Crystal, Space group, Case, Theory, Computed lowest direct bandgap [eV], experiment
Al2NP, P3m1, -0.5% biaxial strain in the (0001) plane, HSE06, 0.595, -
ordered Mg0.5Zn0.5O, P4/mmm, -, HSE06, 4.540, "Mg0.5Zn0.5O (alloy, P63mc): band gap = 4.5 eV (film)"
ordered Ga0.25Al0.75N, R3m, -, LDA, 3.179, "Ga0.25Al0.75N (alloy, P63mc): band gap = 5.2 eV (film, doped, 295 K, photoluminescence)"
Lu2S2Te, P-3m1, -, r²SCANh, 3.162, -
LaBiO2Se, P2_1/m, uniaxial [001] strain of +3%, HSE06, 3.302, -
Ag2InGaSe2Te2, C2, -, B3PW91, 1.395, -
CsAgS, P4/nmm, -, r²SCAN0, 2.937, -
LiNbO2, P63/mmc, -, HSE06, 2.404, -
ZnBiI, Cmcm, uniaxial [001] strain of -0.8%, r²SCAN+D3(BJ), 0.259, -
Rb2HOBr, P21/m, -0.5% uniaxial strain along [001], HSE06, 5.008, -
chalcopyrite AgAlSe2, -, uniaxial [100] strain of -2%, HSE06, 2.328, "unstrained AgAlSe2 (chalcopyrite, I-42d): band gap = 2.55 eV"
MgAg2SiSe4, I-42m, -, HISS+SOC, 2.245, -